How well do first-principles methods describe C4HF3N2O (P21/c)?

Volume. Calculations give 10.79 Å³/atom with r2SCAN+rVV10. Experiment gives 11.40 Å³/atom (120 K, diffraction).